Crystal  Symmetry  Case  Theory  Remark  Result  experiment
MnO  R-3m, #166  (0001) in-plane biaxial strain of -0.5%  PBEsol  -  hole effective mass (harmonic mean over directions) 0.695 m_0; largest on-site spin moment 4.262 μ_B; strain energy 0.504 meV per atom; mean biaxial stress (tension positive) -1.373 GPa  unstrained MnO (NaCl type, rhombohedrally distorted, R-3m): ordered moment = 4.7 μB (for Mn)
Bi2Te2Se  -  freestanding sheet, biaxial in-plane strain ε = -0.8%  WC  -  me* 0.09 m_0  -
HfGeSi4N8  Pm, #6  ε = +2.25% along [010], all other strain components zero  PBEsol  -  nearest-neighbor distance averaged over all atoms 1.770 Å; distance from hafnium to the closest atom in its first coordination shell 1.962 Å; largest Hf–ligand distance in the first coordination shell 2.042 Å  -
C  Fd-3m, #227  (001) in-plane biaxial strain of -0.5%  PBE+D4  -  frequency of the lowest Γ-point optical mode (negative values denote imaginary frequencies) 1314 cm^-1; average electronic part of the relative permittivity 5.819; orientationally averaged refractive index in the long-wavelength limit 2.412; birefringence (ne − no) 0.015  unstrained C (diamond, Fd-3m): electronic permittivity = 5.66 (square of optical refractive index), refractive index = 2.419 (at 589 nm, yellow light); unstrained C (graphite, P63/mmc): size of the birefringence = 0.5 (single crystal)
SrAg2Si2  I4/mmm, #139  -  r²SCAN+D4  doubtful: it includes the strain energy of another functional's geometry  E_form -0.31 eV atom⁻¹  -
SnZn2S3  P3m1, #156  -  PBEsol  -  density ρ 4.208 g/cm^3; nearest-neighbor distance averaged over all atoms 2.380 Å; length of lattice vector a 3.812 Å; lattice parameter c 10.84 Å; average nearest-neighbor distance at the 4-coordinate Sn site 2.791 Å  -
CaF2-type CoSi2  -  -  PBEsol  -  atomic volume 12.6 Å^3/atom  volume = 12.87 Å³/atom (diffraction)
AuAlSe2  P3m1, #156  -  MACE-MPA-0 (machine-learned potential)  -  frequency of the lowest Γ-point optical mode (negative values denote imaginary frequencies) 21.35 cm^-1  -
IrAl5Cu  P-6m2, #187  -  SevenNet-0 (machine-learned potential)  -  Hill shear modulus 29.89 GPa; Young's modulus (Voigt–Reuss–Hill average) 82.71 GPa; elastic stiffness constant C11 153.5 GPa; elastic stiffness constant C12 100.4 GPa; elastic stiffness constant C13 90.56 GPa; elastic stiffness constant C33 201.7 GPa  -
HfWSi4  F222, #22  -  MS2  -  calculated bandgap energy 0.00 eV  -
CdSnSe2  P4mm, #99  -  TPSS  doubtful: it includes the strain energy of another functional's geometry  E_form -0.29 eV atom⁻¹  -
SnSiO4  P21/c, #14  (001) in-plane biaxial strain of -1.2%  GLLB-SC  -  me* 0.36 m_0  -
WMo3S12  -  freestanding sheet  PBEsol  -  nearest-neighbor distance averaged over all atoms 2.243 Å; out-of-plane distance between the outermost atoms 7.363 Å; length of lattice vector a 4.464 Å; b 9.224 Å; average first-shell bond length around the S site 2.325 Å  -
fcc Ru  -  -  PBE  -  nearest-neighbor distance averaged over all atoms 2.692 Å; length of lattice vector a 3.808 Å; average nearest-neighbor distance at the 12-coordinate Ru site 2.692 Å  -
Pb3Si3C2  P3m1, #156  -  MS2  -  density of states within about 0.2 eV of the Fermi energy 0.376 states/eV per atom  -
BaPd5  P6/mmm  on the lattice of CaPd5  PBEsol  -  nearest-neighbor distance averaged over all atoms 2.709 Å; average nearest-neighbor distance at the 18-coordinate Ba site 3.294 Å  -
MoW3Se6Te2  -  freestanding sheet, uniaxially strained in-plane by -1%, normal to a shortest lattice vector  PBE  -  calculated Eg^dir 1.392 eV  -
Mn2Fe3Ni7  Fmmm  +0.5% biaxial strain in the (001) plane  r2SCAN  -  density of states within about 0.4 eV of the Fermi energy 0.645 states/eV per atom; spin polarization near the Fermi level -52.22 %; largest on-site spin moment 3.389 μ_B  -
γ-CuI  -  -  HSE06  -  calculated Eg^dir 2.593 eV  band gap = 2.95 eV
ScLaCrGa6  F-43m, #216  -  PET-OMat-S (machine-learned potential)  -  E_form -0.39 eV atom⁻¹  -
LaFe4Sb12  Im-3  +1.5% biaxial strain in the (111) plane  MACE-MPA-0 (machine-learned potential)  -  atomic volume 22.8 Å^3/atom  -
KMo3S3  P63/m, #176  -  PET-OMAD-S+D3(BJ) (machine-learned potential)  -  atomic volume 18.8 Å^3/atom  -
cubic Cs2AgInBr6  -  -  PBE+D3  without LO-TO splitting  highest-frequency Γ mode without LO–TO splitting 163 cm^-1  -
ZrCoBi  F-43m, #216  -  r2SCAN  -  length of lattice vector a 6.185 Å; density ρ 10.08 g/cm^3; nearest-neighbor distance averaged over all atoms 2.678 Å; distance from bismuth to the closest atom in its first coordination shell 2.678 Å; largest Bi–ligand distance in the first coordination shell 2.678 Å  a = 6.174 Å (polycrystal, X-ray diffraction)